Simulation summary

Crystal; Space group; System; Method; Remark; Work function [eV]; experiment
NbMoN₂ (niobium molybdenum nitride); #187; (112̄0) facet, film 5.8 angstroms in thickness; r²SCAN; -; 4.29; -
ZrTiN₂ (zirconium titanium nitride); #187; (112̄0) facet, film 7.6 angstroms in thickness; r²SCAN; -; 3.66; -
AuCuSb (gold copper antimonide); #25; (0 1 0) facet, film 14.7 angstroms in thickness; r²SCAN; -; 4.67; -
RuCoSi₂ (ruthenium cobalt silicide); #4; (0 0 1) facet, film 13.7 angstroms in thickness; GGA-PBE; -; 4.59; -
2H-tantalum disulfide; -; 2D sheet, 4 monolayers; LDA; -; 6.19; TaS2 (P63/mmc): work function = 5.6 eV
indium monoselenide (InSe); -; Sn_In in a sheet, site fraction 1/16; r²SCAN; -; 4.50; -
TaW2; Fmmm; (001) surface, 13.6 Å film; GGA-PBE; -; 4.81; -
In6Sn; C2/m; (100) surface, 11.2 Å film; GGA-PBEsol; -; 4.01; -
Mn₂SbPSe₆; #146; 2D sheet, 1-layer-thick film; GGA-PBEsol; doubtful; 4.72; -
GeP; -; neutral P vacancy (site 3 of 3) in a sheet, 36-atom cell; GGA-PBE; -; 5.15; -
(1 1 1)-oriented fcc barium surface; -; film 14.3 angstroms in thickness; GGA-PBEsol; -; 2.44; Ba (phase not stated): work function = 2.52 eV (approximate, surface-state dependent, photoelectric effect)
(1 0 0)-oriented CrPAs surface; #12; film 14.6 angstroms in thickness; GGA-PBE; doubtful; 4.47; -
iron diarsenide (FeAs₂); -; (100) slab, ca. 10 Å thick, outermost arsenic exchanged for phosphorus; GGA-PBEsol; -; 4.88; -
PtNiSi₂ (platinum nickel silicide); #26; (0 1 0) facet, film 11.5 angstroms in thickness; GGA-PBE; -; 4.71; -
NbSe2; -; P substituting for Se in a sheet, under +0.5% of biaxial strain in its plane, 4.17% P; LDA; -; 5.63; -
Bi₂Sb₂SeTe₅; -; I_Te (next to 1 Bi and 2 Sb) in a sheet, 10% I substitution; LDA; doubtful; 4.31; -
Mo-Ti compound MoTi; #221; (1 1 0) facet, film 6.6 angstroms in thickness; GGA-PBEsol; -; 4.71; -
beta-brass (ZnCu); #221; (1 1 0) facet, film 12.3 angstroms in thickness; optB88-vdW; -; 4.45; -
PtZrSe₂Te₂; #6; 2D sheet, 2 monolayers; vdW-DF-cx; doubtful; 4.94; -
SnHfS₂Se₂; #6; 2D sheet, 1-layer-thick film; PBE+D3(BJ); doubtful; 5.80; -
WMoC; P21212; (001) surface, 18.1 Å film; r²SCAN; -; 4.34; -
HfTaSe4; C2/m; sheet, 1 layer; GGA-PBE; -; 4.79; -
1T-TiSe2; P-3m1; sheet, 1 layer; LDA; -; 5.58; -
rhenium (Re); #194; (101̄0) facet, film 9.6 angstroms in thickness; GGA-PBE; -; 4.85; Re (hexagonal, P63/mmc): work function = 4.8 eV
(112̄0)-oriented ScLuPCl surface; #160; film 5.7 angstroms in thickness; GGA-PBEsol; -; 3.10; -
IrPtGeSi; P21/m; (010) surface, 5.4 Å film; GGA-PBEsol; -; 4.79; -
(1 1 0)-oriented CsCl-type PbLi surface; -; film 7.6 angstroms in thickness; GGA-PBE; -; 3.91; -
(0 0 1)-oriented α-iron surface; -; film 8.5 angstroms in thickness; r²SCAN; -; 3.76; work function = 4.4 eV ((001) face, approximate value)
CsCl-type LaZn; Pm-3m; (110) surface, 8.0 Å film; GGA-PBE; -; 3.14; -
TaNbWC₃ (tantalum niobium tungsten carbide); #44; (0 1 0) facet, film 4.4 angstroms in thickness; GGA-PBE; -; 3.67; -
barium monosilicide (BaSi); #63; (1 0 0) facet, film 7.4 angstroms in thickness; BLYP; -; 1.54; -
YNi₂P₂ (yttrium nickel phosphide); #139; (1 0 0) facet, film 5.7 angstroms in thickness; GGA-PBE; -; 3.79; -